Calculated properties

formula  symmetry  system  method  remark  mean atomic volume [Å3/atom]  measured
W2AlN  P63/mmc  -  PET-OMat-S (machine-learned potential)  -  12.9  -
trigonal HgSnSe$_{3}$  P3m1, No. 156  +1.2% uniaxial strain along [11-20]  PBE+D3(BJ)  -  25.3  -
orthorhombic RuRhCo$_{2}$Al$_{4}$  Pmm2, No. 25  +0.5% uniaxial strain along [001]  DFT (PBEsol)  -  12.3  -
ThCr2Si2-type BaCo$_{2}$As$_{2}$  -  -  PET-OMat-S (machine-learned potential)  -  20.0  -
α-manganese monotelluride  -  -  PET-OMat-S (machine-learned potential)  doubtful: it relaxed to a cell whose proportions differ from the given one's by over 8%  23.3  volume 25.70 Å³/atom (300 K, diffraction)
orthorhombic CaSrZr$_{2}$O$_{6}$  Amm2, No. 38  -  rigid-ion Morse (force field)  -  14.3  -
Al4HfC4  P-3m1  -  SevenNet-l3i5 (machine-learned potential)  -  11.8  -
trigonal InAl$_{2}$Sb$_{3}$  P3m1, No. 156  -  SevenNet-l3i5 (machine-learned potential)  -  32.3  -
monoclinic LiV$_{2}$O$_{4}$  P2/m, No. 10  -  MACE-MPA-0 (machine-learned potential)  -  11.1  LiV2O4 (Fd-3m): volume 10.00 Å³/atom (295 K, diffraction)
monoclinic Hf$_{2}$Ta$_{3}$WC$_{6}$  C2, No. 5  -2% uniaxial strain along [100]  SevenNet-l3i5 (machine-learned potential)  -  11.5  -
orthorhombic CoNiGeSi  Pmm2, No. 25  -  rev-vdW-DF2  doubtful: it relaxed to a cell whose proportions differ from the given one's by over 8%  12.1  -
monoclinic MgCdZnO$_{3}$  Cm, No. 8  Cm order with 50% unlike pairs  SevenNet-l3i5 (machine-learned potential)  -  13.8  -